Simulation summary

Q: What does GFN1-xTB (tight binding) give for SnSi₇ (Pm)?
A: The mean atomic volume is 23 Å3/atom.

In experiments on GeSe (Pnma), the volume is 22.57 Å³/atom (diffraction).
Task: estimate the PBEsol result for germanium monoselenide (Pnma).
Answer: mean atomic volume 22 Å3/atom

Q: What does MACE-MPA-0 (machine-learned potential) give for PdFe₂Ru (P4/mmm) (remark: not the ground state)?
A: The mean atomic volume is 14 Å3/atom.

Task: estimate the MACE-MPA-0 (machine-learned potential) result for ZnHgS₂ (P3m1) (at 3 GPa).
Answer: mean atomic volume 22 Å3/atom

Q: What does rigid-ion Morse (force field) give for SnTiBa₂O₆ (P4/mmm) (-1% biaxial strain in the (110) plane)?
A: The mean atomic volume is 13 Å3/atom.

Task: estimate the SevenNet-l3i5 (machine-learned potential) result for SnWO5 (Pm) (-1.6% biaxial strain in the (001) plane).
Answer: mean atomic volume 14 Å3/atom

In the lab, PbFCl (P4/nmm) at ambient pressure shows a volume of 20.32 Å³/atom (diffraction).
Q: What does r²SCAN give for matlockite (PbFCl) (P4/nmm) (at 4 GPa)?
A: The mean atomic volume is 19 Å3/atom.

Q: What does PET-OMat-S (machine-learned potential) give for IrScSi₃ (I4mm)?
A: The mean atomic volume is 16 Å3/atom.

Q: What does PBEsol give for AlIn₂Sb₃ (C222₁)?
A: The mean atomic volume is 33 Å3/atom.

Q: What does PBE give for TaTiCSi (R3m) (at 4.5 GPa)?
A: The mean atomic volume is 13 Å3/atom.

Q: What does SevenNet-0 (machine-learned potential) give for TiZrHf₂N₄ (R3m)?
A: The mean atomic volume is 11 Å3/atom.

Task: estimate the PET-OMat-S (machine-learned potential) result for YIn2N3 (P-3m1).
Answer: mean atomic volume 14 Å3/atom